DFT results

Eliashberg theory (on r²SCAN's linear response, with PBEsol's spin-orbit correction) predicts that HfNbB4 (space group Immm) has a r2SCAN electronic specific heat coefficient γ, including any spin-orbit correction of 4.80 mJ/(mol K²), a Tc (anisotropic Eliashberg, r2SCAN, any SOC correction included) of 0.7 K, an electron-phonon mass enhancement parameter λ of 0.40, a r2SCAN superconducting transition temperature from isotropic Eliashberg theory including any spin-orbit correction of 0.6 K, a r2SCAN London penetration depth λL in the clean limit, including any SOC correction of 35 nm and a ξ0 (clean limit, r2SCAN + any SOC correction) of 1300 nm.
r²SCAN+U predicts that the (310) TiNi4GeO8 surface (space group F-43m) has a surface energy σ of 1.80 J m-2.
r²SCAN with the gap of HSE06, with independent particles gives CuAsSe2 (space group Pnma) a maximum principal long-wavelength index of refraction of 4.26 and an E0 (Wemple-DiDomenico model) of 2.5 eV.
DFT (r2SCAN) gives BaRh6Si4 (space group P-6m2) a net spin moment of 0.00 μ_B/atom.
G0W0 from PBEsol predicts that Zn3Ag (space group P-6m2) (start: PBEsol) has a G0W0/PBEsol hot-electron lifetime at 2 eV of 22.3 fs, an electron inelastic mean free path at 2 eV (G0W0 on top of PBEsol) of 27.6 nm, a hole lifetime at 2 eV (G0W0 on PBEsol) of 13.4 fs, a hole IMFP at 2 eV from PBEsol-based G0W0 of 15.8 nm and an electron inelastic mean free path at 5 eV (G0W0 on top of PBEsol) of 5.4 nm.
DFT (r2SCAN) predicts that Ca2La (space group Cmcm) has an E_f of 0.02 eV per atom.
DFT (r2SCAN) gives RuTaO4 (space group I41md) a computed energy gap of 0.00 eV.
DFT (r2SCAN) predicts that HfBa2S4 (space group I4/mmm) has a mass density of 4.97 g/cm³ and a formation energy ΔEcp relative to the most competing phases of -6 meV per atom.
DFT (r2SCAN) gives the (0001) surface of TaGeSi (space group P3212) a surface energy σ of 2.15 J m-2.
the bands' velocities (r²SCAN, with PBEsol's spin-orbit correction) predicts that HfSb (space group P2_13) has a r2SCAN plasma frequency of 3.92 eV.
r²SCAN+rVV10 gives In2Mg3Se6 (space group R3) an E_f of -1.08 eV per atom.
DFT (r2SCAN) gives HgP (space group Pa-3) a mass density of 8.52 g/cm³, a formation energy ΔEcp relative to the most competing phases of 83 meV per atom and an E_coh of 1.85 eV per atom.
r²SCAN+rVV10 gives La4Sb3S (space group P2/c) a mass density of 6.10 g/cm³, a formation energy ΔEcp relative to the most competing phases of 29 meV per atom, an E_coh of 5.27 eV per atom and a total DOS at the Fermi energy of 0.30 per eV per atom.
r²SCAN+rVV10 gives BaBS3 (space group P2_1/c) a mass density of 2.95 g/cm³, a formation energy ΔEcp relative to the most competing phases of 94 meV per atom and an E_coh of 4.78 eV per atom.
an optimally tuned hybrid (PBE-based, with a spin-orbit correction) gives ScRbO2 (space group R-3m) a computed optimally tuned hybrid-functional separation between the lowest direct gap and the fundamental gap of 0.43 eV.
DFT (r2SCAN) gives the (20-3) Ga2AgNaO4 surface (space group P2_1) (remark: may be polar) a surface energy σ of 1.06 J m-2.
r²SCAN+DMFT at 600 K with no U on the anions, paramagnetic, from the conductivity under 0.5 eV predicts that Ti8O2N3 (space group C2/m) has an effective plasma frequency ωp from the DMFT optical spectral weight below 0.5 eV of 3.93 eV.
hybrid DFT (HSE06) predicts that Ni2MgF6 (space group P4_2/mnm) (temperature: 300) (remark: without scattering by spins) has a lattice contribution to the thermal conductivity at 300 K, maximum over all directions (Boltzmann transport, HSE06) of 15.61 W m-1 K-1, an orientation-averaged phonon thermal conductivity at 300 K excluding phonon-isotope scattering (BTE with the HSE06 hybrid functional) of 13.05 W m-1 K-1, a lattice thermal conductivity κa at 300 K (Boltzmann transport, HSE06 hybrid functional) of 11.47 W m-1 K-1, a lattice thermal conductivity κb at 300 K from HSE06 BTE calculations of 11.47 W m-1 K-1 and a HSE06 lattice thermal conductivity κ_lat in the c direction at 300 K from the phonon Boltzmann equation of 15.61 W m-1 K-1.
DFT (r2SCAN) predicts that Al3Sc2Tm3O12 (space group Ia-3d) has a volume of 11.4 Å³/atom.
Boltzmann equation in r²SCAN gives Sr2Sc2Sn2O (space group I4/mmm) (remark: without scattering by electrons; metallic, and in good metals electrons carry most of the heat; the lattice part leaves out scattering by electrons, so may be too high) a highest-to-lowest directional ratio of lattice thermal conductivity κl at 300 K obtained by solving the BTE with r2SCAN force constants of 3.24, a lowest directional κL at 300 K (r2SCAN) of 1.87 W m-1 K-1 and a Tr(κL)/3 at 300 K from DFT (r2SCAN) and the Boltzmann transport equation of 4.67 W m-1 K-1.
DFT (r2SCAN) predicts that In2Zn3Te6 (space group C2) has a volume of 32.3 Å³/atom.
hybrid DFT (HSE06) predicts that AlN (space group F-43m) has a volume of 10.4 Å³/atom. When AlN (P63mc) is measured, the volume is 10.43 Å³/atom (diffraction).
DFT (r2SCAN) predicts that Zr2Mg (space group R-3m) has a shear modulus of elasticity of 45 GPa and a Young's modulus of 112 GPa.
DFT (r2SCAN) gives the (10-11) surface of ScCu3Al2 (space group P-3m1) a surface energy σ of 1.49 J m-2.